DFT-PBE gives hexagonal TiNbN<sub>2</sub> (P-6m2, #187) (remark: without LO-TO splitting) a maximum zone-center phonon frequency (no LO-TO splitting) of 660 cm⁻¹.
DFT-PBE predicts that NaMgVO4 (Cmcm) has an E<sub>f</sub> of -2.47 eV per atom.
DFT (LDA) predicts that an atomically thin sheet of orthorhombic GeSe (3 layers) has a VBM depth below vacuum of 4.78 eV. Experimentally, GeSe (orthorhombic layered, Pnma) has an ionisation energy of 5.48 eV (XPS).
DFT-PBE predicts that monoclinic InBiSb<sub>2</sub>Se<sub>2</sub>Te<sub>4</sub> (Pm, #6) has a crystallographic density D<sub>x</sub> of 6.169 g/cc, a mean nearest-neighbour (NN) spacing of 2.906 Å, a lattice parameter along the a axis of 7.399 Å, a lattice parameter b of 4.275 Å, a lattice parameter c of 10.69 Å and an angle β between the conventional lattice vectors a and c of 100.5 deg.